DFT results

LaAlO3 (I4/mcm), lead dopant on an aluminum site (PbAl), 1 in 8 / PBEsol / lattice parameter a: 5.434 Å / cell parameter along the c axis: 7.772 Å / ⟨d_NN⟩ (dopant site, 6-fold coordination): 2.182 Å / relative change in volume per atom: 6.035 %
delafossite AgAlO2(11-20) surface (R-3m), 4.4 Å film / PBE / specific surface energy: 1.23 J/m2
Zn2Al5 (C2/m), (001) surface, 8.3 Å film / PBEsol (remark: doubtful: it includes the strain energy of another functional's geometry) / specific surface energy: 1.09 J/m2
ZrTiN2 (P4/mmm), neutral vacancy on the nitrogen sublattice (VN) (next to 4 Ti and 2 Zr), 32-atom cell, from the pure elements / r2SCAN (remark: doubtful: it includes the strain energy of another functional's geometry) / defect formation enthalpy ΔH_f: 3.12 eV
HfTiB2(100) surface (Pmn21), 6.2 Å film / PBEsol / mean distance to the closest neighbouring atom: 2.045 Å / distance between the top and bottom atomic planes of the slab: 4.894 Å / shortest interatomic distance: 1.733 Å
SrCa (P4/mmm) / PBEsol+D3(BJ) / volume: 43.3 Å^3/atom
Ge3Si3N8 (P-6), neutral silicon antisite on the germanium site (SiGe), 28-atom cell, from the pure elements / PBE (remark: doubtful: it includes the strain energy of another functional's geometry) / defect formation enthalpy ΔH_f: -2.75 eV
BiSbSTe2 (R3m), lead dopant on an antimony site (PbSb), 1 in 7 / r²SCAN+D3(BJ) / substitution energy: -0.17 eV
Al2PSb (P-4m2), Sn substituting for Sb, 1 in 8 / HSE06 (remark: doubtful) / net spin magnetization integrated over the cell: 0.000 μ_B / largest on-site spin moment: 0.000 μ_B
HfTiN2(110) surface (P4/mmm), 4.4 Å film / PBE / specific surface energy: 1.38 J/m2
YAl3N4 (Cm) / PBEsol / lattice parameter a: 21.47 Å / b lattice parameter: 3.252 Å / cell parameter along the c axis: 5.735 Å / lattice parameter β (conventional cell): 105.3 °
Bi2InSbTe6 (Pm), 2D form, 2 layers / HSE06 / calculated minimum direct band gap: 0.908 eV
cubic SrF2 / PBE / volume: 16.8 Å^3/atom [expt.: volume 15.54 Å³/atom (diffraction)]
TlAgAl2F8 (I4/mmm) / PBEsol / electron band mass: 1.53 m₀
In2AlP2Sb (P-3m1), neutral vacancy on the indium sublattice (VIn), 24-atom cell, from the pure elements / r2SCAN / defect formation enthalpy ΔH_f: 0.60 eV
Fe2CoCu (Pmmm) / LDA / calculated E_gap: 0.00 eV